First-principles data

## Ho₂Mn₃Sb₃O₁₄ in C2/m
PBE+U results
lattice constant a: 12.53 Å
lattice constant b: 7.336 Å
lattice constant c: 7.233 Å
β of the conventional cell: 124.6 °

## BaPS₃ in P2₁/c
GGA-PBE results
remark: doubtful: it includes the strain energy of another functional's geometry
formation energy: -1.19 eV per atom

## zincblende SiC, +1.5% equibiaxial strain in (111)
PBE0@PBE results
theoretical smallest direct gap: 6.240 eV
experiment: unstrained SiC (cubic, F-43m): smallest direct gap 6.0 eV (300 K)

## HfTi3N4 in Cmmm
r²SCAN results
longest distance from Ti to its first shell of neighbours: 2.161 Å

## ordered Ba₀.₅Ca₀.₅FeO₃ in P4/mmm, without spin polarization
RPBE results
remark: doubtful: it includes the strain energy of another functional's geometry
energy relative to the ferromagnetic start: 1210 meV per Fe atom

## BaNCTeCl in P2₁/m
mBJ results
remark: doubtful
hole mass (harmonic mean over directions): 2.041 m_e

## Mg₂Ni₃O₈ in P6₃mc
GGA-PBEsol results
volume: 9.7 Å³ per atom

## MnCo in Pm3̄m
WC results
net magnetic moment: 1.99 μB per atom

## Be₃HgS₂Te₂ in R3m
GGA-PBE results
formation energy: -0.39 eV per atom

## ordered Hf₀.₅Zr₀.₅O₂ in P4̄m2, +2% [110] uniaxial strain
SevenNet-0 (machine-learned potential) results
energy relative to the unstrained cell: 5.475 meV/atom
uniaxial stress, positive in tension: 7.704 GPa

## ordered Cd₀.₅Zn₀.₅Se₀.₅Te₀.₂₅S₀.₂₅ in P3m1
r2SCAN0 results
theoretical band gap: 2.40 eV

## ordered KTa₀.₅Nb₀.₅O₃ in Amm2
LAK results
remark: doubtful: it includes the strain energy of another functional's geometry
formation energy: -2.89 eV per atom

## PdPtSe₂ in C2/m
PET-MAD-S 1.6 (machine-learned potential) results
remark: doubtful: it includes the strain energy of another functional's geometry
formation energy: -0.27 eV per atom

## NaSr2SiI in P4mm
PET-OMat-S (machine-learned potential) results
lowest optical phonon at the zone centre (negative if imaginary): 41.37 cm⁻¹

## zincblende HgSe
r2SCAN+SOC results
volume: 29.2 Å³ per atom
experiment: volume 28.07 Å³/atom (diffraction)

## Te in Pm3̄m, initial space group: Pmma
rev-vdW-DF2 results
density of states within about 0.4 eV of the Fermi level: 0.604 states/eV per atom
energy relative to the Pm-3m structure: -0.31 meV/atom

## LiLa2RuO6 in P21/c, -1.5% uniaxial strain along [010]
MACE-MPA-0 (machine-learned potential) results
remark: not the ground state
volume: 12.5 Å³ per atom
experiment: unstrained LiLa2RuO6 (P21/c): volume 12.20 Å³/atom (diffraction)

## MoNb₂CN₂ in P3m1
GGA-PBEsol results
formation energy: -0.72 eV per atom

## Dy3Cr2B2C3 in I4/mmm
GGA-PBE results
lattice constant a: 3.565 Å
lattice constant c: 21.69 Å

## Ag₂FBr in Amm2
GGA-PBEsol results
remark: doubtful
density of states within about 0.2 eV of the Fermi level: 0.096 states/eV per atom

## FeCoPtNi in Pmmm
vdW-DF-cx results
density of states within about 0.2 eV of the Fermi level: 0.735 states/eV per atom
mean Fermi velocity: 3.646 10⁵ m/s
spin polarisation near the Fermi level: -38.07 %
largest spin moment on one atom: 2.838 μB

## SnMgGe2N4 in Cm, +2.4% biaxial strain in the (001) plane, other dimensions held
GGA-PBEsol results
remark: doubtful: the k-points may have missed a band edge, or a crossing of bands
mean electron effective mass: 0.59 electron masses

## GaAlNSb in P6̄m2
revTPSS results
mean Fermi velocity: 3.181 10⁵ m/s

## ordered Na₀.₅Li₀.₅S in P6₃/mmc, +1.5% equibiaxial strain in (0001)
r²SCAN results
volume: 19.8 Å³ per atom